Computed values

Q: What does r²SCAN give for La(Ba) in tetragonal Ba₂AuGa₃Al₄ [P4̄m2] (substituted fraction x = 1/8)?
A: The unit-cell parameter a is 4.506 Å, the lattice parameter c is 11.01 Å, the mean distance between the dopant and its 16 nearest neighbours is 3.464 Å and the per-atom volume change ΔV/V0 is -1.405 %.

Q: What does r²SCAN give for A15 V₃Ge?
A: The unit-cell parameter a is 4.740 Å, the volumetric mass density is 7.031 g/cm³, the mean nearest-neighbour (NN) spacing is 2.440 Å and the average bond length from Ge to its 12 closest atoms is 2.650 Å.
As measured, V3Ge (Pm-3n) has a = 4.785 Å (polycrystal, X-ray powder diffraction).

Task: estimate the r²SCAN result for Te(P) (next to 6 Ru and 3 Ti) in trigonal TiRuP [P31m] (substituted fraction x = 1/9).
Answer: unit-cell parameter a 6.239 Å, lattice parameter c 3.767 Å, mean distance between the dopant and its 9 nearest neighbours 2.636 Å and per-atom volume change ΔV/V0 3.354 %

Task: estimate the r²SCAN result for Rh(Zn) in LN-type ZnTiO₃ (substituted fraction x = 1/8).
Answer: unit-cell parameter a 5.086 Å, lattice parameter c 13.81 Å, mean distance between the dopant and its 6 nearest neighbours 2.110 Å and per-atom volume change ΔV/V0 0.539 %

Q: What does r2SCAN+D3(BJ) give for TaMo3Se8 [Pm]?
A: The unit-cell parameter a is 6.674 Å, the length of lattice vector b is 3.350 Å, the lattice parameter c is 11.59 Å and the cell angle beta (conventional cell) is 106.5 degrees.

Q: What does r²SCAN give for Pt(Pd) (next to 8 Pd and 4 Ta) in tetragonal TaPd₆Bi [P4/mmm] (substituted fraction x = 1/24)?
A: The unit-cell parameter a is 3.999 Å, the lattice parameter c is 8.175 Å, the mean distance between the dopant and its 12 nearest neighbours is 2.767 Å and the per-atom volume change ΔV/V0 is 0.091 %.

Q: What does r²SCAN give for Ag substituting for Cu (4-fold site) in Cu3InO6 [Cmmm] (1 in 9)?
A: The unit-cell parameter a is 6.963 Å, the length of lattice vector b is 9.732 Å, the lattice parameter c is 3.130 Å, the mean distance between the dopant and its 4 nearest neighbours is 1.945 Å and the per-atom volume change ΔV/V0 is 1.928 %.

Task: estimate the r²SCAN result for Cd(In) (site 1 of 5) in rhombohedral Au₄In₅Sn₃ [R3m] (6.67% Cd-doped).
Answer: unit-cell parameter a 4.654 Å, lattice parameter c 46.24 Å, mean distance between the dopant and its 4 nearest neighbours 2.903 Å and per-atom volume change ΔV/V0 -0.402 %

Q: What does r²SCAN give for rhombohedral Nb₃W₄ [R3]?
A: The unit-cell parameter a is 12.04 Å and the lattice parameter c is 2.782 Å.

Task: estimate the r²SCAN result for trigonal Fe₃Co₄Ge₂ [P3̄m1].
Answer: unit-cell parameter a 4.019 Å, lattice parameter c 7.474 Å, volumetric mass density 8.713 g/cm³, mean nearest-neighbour (NN) spacing 2.454 Å and min. internuclear distance 2.448 Å

Q: What does r²SCAN give for VTa2NbC4 [R-3m]?
A: The unit-cell parameter a is 3.118 Å and the lattice parameter c is 30.33 Å.

Task: estimate the r²SCAN result for TlP5 [Pmc21].
Answer: unit-cell parameter a 6.512 Å, length of lattice vector b 7.123 Å and lattice parameter c 12.33 Å
Experiment gives TlP5 (Pmc21) a = 6.465, b = 6.925, c = 12.118 Å (diffraction, on the paper's own axes).

Q: What does r²SCAN give for Sc3SnN2 [P63/mmc]?
A: The unit-cell parameter a is 3.257 Å and the lattice parameter c is 19.58 Å.

Task: estimate the PBEsol result for Mg substituting for In in InF3 [R-3c] (under -1.5% of biaxial strain in the (0001) plane, 1 in 8).
Answer: unit-cell parameter a 5.265 Å, lattice parameter c 14.62 Å, mean distance between the dopant and its 6 nearest neighbours 1.987 Å and per-atom volume change ΔV/V0 -0.361 %

Task: estimate the r²SCAN result for rhombohedral InGa₄Al₃Sb₈ [R3m].
Answer: unit-cell parameter a 4.387 Å and lattice parameter c 85.94 Å

Q: What does PBEsol give for monoclinic Ac₂CoCuO₆ [C2/m]?
A: The unit-cell parameter a is 9.495 Å, the length of lattice vector b is 5.482 Å and the lattice parameter c is 5.481 Å.